DFT results

1. Ti3Si4 (space group I4/mmm), on the lattice of W3Si4: DFT-r2SCAN mean distance to the nearest neighbour 2.600 Å, mean distance from the Ti site to its first shell of neighbours 2.767 Å
2. CuRh2RuSc8 (space group I4/mmm): DFT-r2SCAN density 5.067 g/cm³, mean distance to the nearest neighbour 2.760 Å, lattice constant a 4.533 Å, lattice constant c 23.28 Å, mean distance from the Sc site to its 14 nearest neighbours 3.233 Å
3. AuFrS (space group Cmcm): DFT-r2SCAN lattice constant a 5.364 Å, lattice constant b 15.22 Å, lattice constant c 5.807 Å, density 6.333 g/cm³, mean distance to the nearest neighbour 2.749 Å
4. SbAsP6 (space group R3): SevenNet-0 (machine-learned potential) (remark: doubtful: it relaxed to a cell whose proportions differ from the given one's by over 8%) energy of formation 0.04 eV/atom
5. BCo (space group Pnma): TM volume 7.5 Å³/atom; vs measured: volume = 7.86 Å³/atom (diffraction)
6. Mg5S3Se2 (space group I-4m2): rMS-RPBEl mean electron mass 0.26 m_e
7. InKSe2 (space group P-3m1): optB88-vdW lowest optical phonon at the zone centre (negative if imaginary) 86.14 cm⁻¹
8. O2TeY2 (space group I4/mmm), biaxially strained by +1.6% in the (110) plane: DFT-HSE06 computed band gap 1.64 eV
9. WMoRh2 (space group I4/mmm): DFT (LDA) energy of formation -0.21 eV/atom
10. Co2FePt (space group P4/mmm): DFT-HSE06 density of states within about 0.2 eV of the Fermi level 0.273 states/eV per atom, spin polarisation near the Fermi level -15.12 %, elastic constant C11 67.54 GPa, elastic constant C12 265.3 GPa, elastic constant C13 192.1 GPa, elastic constant C33 212.3 GPa
11. Al2As3In5P4 (space group R3m), biaxially strained by +2.4% in the (0001) plane: mTASK computed band gap 1.59 eV
12. AgAsIn2S2 (space group I-4m2): DFT-r2SCAN (remark: doubtful: the gap is so narrow that the bands may be inverted) hole mass (harmonic mean over directions) 0.125 m_e
13. CsKSSe (space group P3m1): DFT-PBEsol (remark: without LO-TO splitting) top optical phonon 365 cm-1
14. B2 TiCu (space group Pm-3m): DFT-PBEsol volume 13.9 Å³/atom; vs measured: TiCu (P4/mmm): volume = 14.08 Å³/atom (diffraction)
15. Ag2N2C2SO (space group Pm): DFT (LDA) volume 15.6 Å³/atom
16. GeIrZn2 (space group P63/mmc): OFR2 density of states within about 0.2 eV of the Fermi level 0.194 states/eV per atom